DFT results

Q: What does HISS give for an Au dopant on a Mo site in wolframite-type MoNiO₄ in No. 13 (1 in 4) (remark: not the ground state; doubtful)?
A: The theoretical largest energy gap near the Fermi level is 1.827 eV.
Experiment gives undoped MoNiO4 (P2/c) a band gap of 1.7 eV (polycrystal, 295 K, optical reflectance edge).

Task: estimate the PET-MAD-S 1.6 (machine-learned potential) result for the (110) Ag₂ScY₃ surface in No. 123 (10.1 Å film).
Answer: surface energy γ 1.0 J m-2